Calculated properties

We ran rSCAN on Sn2GeSeTe2 in P3m1 (remark: doubtful: it includes the strain energy of another functional's geometry) and found that its formation energy from the elements is -0.22 eV atom⁻¹.
When MoWHf2Si8 in Cmm2 is calculated with PET-OMAD-S (machine-learned potential), the formation energy from the elements is -0.46 eV atom⁻¹.
When GaS (P63/mmc) is measured, the formation enthalpy is -46.4 kcal/mol (298 K, combustion calorimetry). When GaS in I4/mcm is calculated with PET-OMAD-S (machine-learned potential), the formation energy from the elements is -0.50 eV atom⁻¹.
We ran PBE+D3(BJ) on ordered MoS0.75Se1.25 in P3m1 and found that its formation energy from the elements is -0.80 eV atom⁻¹.
When Fe4GeSi3 in R3 is calculated with SevenNet-l3i5 (machine-learned potential), the formation energy from the elements is -0.43 eV atom⁻¹.
We ran DFT-PBEsol on ZrTi2Nb2N5 in R3m and found that its formation energy from the elements is -1.64 eV atom⁻¹.
We ran DFT (LDA) on PtVS2Se2 in C2/m (remark: doubtful: it includes the strain energy of another functional's geometry) and found that its formation energy from the elements is -0.50 eV atom⁻¹.
When TiScN2 in P4/mmm is calculated with SevenNet-0 (machine-learned potential), the formation energy from the elements is -1.87 eV atom⁻¹.
When PtSi (Pnma) is measured, the formation enthalpy is -120 kJ/mol (298.15 K). We ran DFT (LDA) on MnP-type PtSi (remark: doubtful: it includes the strain energy of another functional's geometry) and found that its formation energy from the elements is -0.72 eV atom⁻¹.
When SnPb4Te5 in I4/mmm is calculated with DFT-PBEsol, the formation energy from the elements is -0.36 eV atom⁻¹.
When InBaF3 in Pm-3m is calculated with DFT-PBE, the formation energy from the elements is -2.48 eV atom⁻¹.
We ran AM05 on Mo2TiNbN4 in Pmmm and found that its formation energy from the elements is -1.02 eV atom⁻¹.
We ran DFT-PBEsol on TiZrBa2O6 in P4mm and found that its formation energy from the elements is -3.28 eV atom⁻¹.
We ran DFT-PBEsol on Al3AuLi2O6 in C2/m (remark: doubtful: it includes the strain energy of another functional's geometry) and found that its formation energy from the elements is -2.34 eV atom⁻¹.
We ran DFT-PBEsol on Ti3WO8 in Cmmm and found that its formation energy from the elements is -2.84 eV atom⁻¹.
When PtPdNi2 in I-4m2 is calculated with PET-OMat-S (machine-learned potential), the formation energy from the elements is -0.03 eV atom⁻¹.